Simulation summary

HSE06 hybrid DFT gives the Te(I) defect in Zn2NI (space group Pnma) (1 in every 8 substituted) a theoretical maximum bandgap in the neighbourhood of the Fermi energy of 1.274 eV, a theoretical energy gap between occupied and unoccupied states of 1.274 eV, a total spin magnetic moment of the cell of 1 μB and a largest local spin magnetic moment μ_spin of 0.437 μB.

r2SCAN+D3(BJ) predicts that the neutral V(O) defect (3-fold site) in cesium zirconate (space group Cmcm) (cell size N_atoms = 36) has a theoretical maximum bandgap in the neighbourhood of the Fermi energy of 2.938 eV and a theoretical energy gap between occupied and unoccupied states of 1.446 eV.

HSE06 hybrid DFT predicts that the neutral V(Ag) defect (site 3 of 3) in NbTaAg6S8 (space group P-4m2) (cell size N_atoms = 32) has a theoretical maximum bandgap in the neighbourhood of the Fermi energy of 2.575 eV and a theoretical energy gap between occupied and unoccupied states of 0.000 eV.

DFT-LDA gives the In(Hg) defect in Hg2MgS3 (space group Imm2) (1 in every 10 substituted) a theoretical maximum bandgap in the neighbourhood of the Fermi energy of 0.691 eV and a theoretical energy gap between occupied and unoccupied states of 0.000 eV.

N12 predicts that the Li(Ge) defect in scheelite-type zirconium germanate (1 in every 10 substituted) has a theoretical maximum bandgap in the neighbourhood of the Fermi energy of 3.546 eV and a theoretical energy gap between occupied and unoccupied states of 0.000 eV.

r2SCAN+D3(BJ)-ATM gives Ga substituting for Hg (site 3 of 3) in Hg3Zn3SeTe5 (space group Pm) (1 in 6) a theoretical maximum bandgap in the neighbourhood of the Fermi energy of 0.421 eV and a theoretical energy gap between occupied and unoccupied states of 0.000 eV.

DFT (PBEsol) predicts that the Ga(Mn) defect in MnCa2Se3 (space group Cmcm) (1 in every 6 substituted) has a theoretical maximum bandgap in the neighbourhood of the Fermi energy of 0.328 eV and a theoretical energy gap between occupied and unoccupied states of 0.000 eV.

DFT (PBEsol) predicts that Al substituting for Pb in orthorhombic CsPbCl3 (space group Pnma) (25% Al) has a theoretical maximum bandgap in the neighbourhood of the Fermi energy of 1.601 eV and a theoretical energy gap between occupied and unoccupied states of 0.000 eV.

HSE06 hybrid DFT gives the neutral Hg(S) defect in defect chalcopyrite Al2HgS4 (cell size N_atoms = 35) a theoretical maximum bandgap in the neighbourhood of the Fermi energy of 1.756 eV, a theoretical energy gap between occupied and unoccupied states of 0.790 eV, a total spin magnetic moment of the cell of 2 μB and a largest local spin magnetic moment μ_spin of 0.193 μB.

HSE06+D3(BJ) gives CdI2-type silicon disulfide a theoretical maximum bandgap in the neighbourhood of the Fermi energy of 2.229 eV and a theoretical energy gap between occupied and unoccupied states of 2.229 eV.

HSE06@PBE gives the neutral S(i) defect in defect chalcopyrite mercury thiogallate (cell size N_atoms = 35) a theoretical maximum bandgap in the neighbourhood of the Fermi energy of 1.920 eV and a theoretical energy gap between occupied and unoccupied states of 1.920 eV. Experiment gives undoped HgGa2S4 (I-4) a band gap of 2.79 eV (300 K, data interpreted as indirect gap, unpolarized, optical measurements).

BLYP predicts that the neutral V(N) defect (next to 2 Sc and 4 Y) in InSc3Y2N6 (space group P2/m) (cell size N_atoms = 24) has a theoretical maximum bandgap in the neighbourhood of the Fermi energy of 0.697 eV and a theoretical energy gap between occupied and unoccupied states of 0.000 eV.

HSE06@PBE predicts that hafnium germanate (space group C2/c) has a theoretical maximum bandgap in the neighbourhood of the Fermi energy of 6.256 eV and a theoretical energy gap between occupied and unoccupied states of 6.256 eV.

HSE06 hybrid DFT predicts that the Se(As) defect (next to 4 In) in GaIn7P4As4 (space group Pmm2) (1 in every 8 substituted) has a theoretical maximum bandgap in the neighbourhood of the Fermi energy of 0.789 eV and a theoretical energy gap between occupied and unoccupied states of 0.000 eV.

TPSSh gives Hg3As2Cl2 (space group P-1) a theoretical maximum bandgap in the neighbourhood of the Fermi energy of 1.510 eV and a theoretical energy gap between occupied and unoccupied states of 1.510 eV.

r2SCAN+SOC gives the Cd(Zn) defect (site 4 of 7) in Zn7S4Se3 (space group Cm) (1 in every 14 substituted) a theoretical maximum bandgap in the neighbourhood of the Fermi energy of 1.990 eV and a theoretical energy gap between occupied and unoccupied states of 1.990 eV.

DD-PBE0 gives the As(P) defect in ZnMgSi2P4 (space group I-4) (1 in every 16 substituted) a theoretical maximum bandgap in the neighbourhood of the Fermi energy of 1.923 eV and a theoretical energy gap between occupied and unoccupied states of 1.923 eV.

DD-r2SCANH predicts that the Br(Se) defect (6-fold site) in ZrCuCsSe3 (space group Cmcm) (1 in every 18 substituted) (remark: doubtful) has a theoretical maximum bandgap in the neighbourhood of the Fermi energy of 0.803 eV and a theoretical energy gap between occupied and unoccupied states of 0.803 eV.

r2SCAN meta-GGA gives SnZnCs2Te4 (space group I-42m) a theoretical maximum bandgap in the neighbourhood of the Fermi energy of 1.186 eV and a theoretical energy gap between occupied and unoccupied states of 1.186 eV.

SCAN predicts that Al2Ga2P3Sb (space group Pm) has a theoretical maximum bandgap in the neighbourhood of the Fermi energy of 0.749 eV and a theoretical energy gap between occupied and unoccupied states of 0.749 eV.

HSE06+D3(BJ) gives the Hf(Ga) defect in gallium(II) sulfide (space group R-3m) (1 in every 14 substituted) a theoretical maximum bandgap in the neighbourhood of the Fermi energy of 1.583 eV and a theoretical energy gap between occupied and unoccupied states of 0.000 eV. In experiments on GaS (3-layer polytype, R-3m), the band gap is 2.55 eV (film, room-temperature photoluminescence).

HSE06 hybrid DFT gives the neutral As(Sb) defect in Al6As5Sb (space group Pmm2) (cell size N_atoms = 48) a theoretical maximum bandgap in the neighbourhood of the Fermi energy of 1.680 eV and a theoretical energy gap between occupied and unoccupied states of 1.680 eV.

HSE06 hybrid DFT gives TaLiNa2S4 (space group P-42m) a theoretical maximum bandgap in the neighbourhood of the Fermi energy of 4.180 eV and a theoretical energy gap between occupied and unoccupied states of 4.180 eV.

r2SCAN meta-GGA predicts that the As(O) defect in tetragonal rutile tin dioxide (3.12% As doping) has a theoretical maximum bandgap in the neighbourhood of the Fermi energy of 0.440 eV and a theoretical energy gap between occupied and unoccupied states of 0.440 eV. In experiments on undoped SnO2 (rutile, P42/mnm), the band gap is 3.8 eV (powder, UV-vis-NIR diffuse reflectance).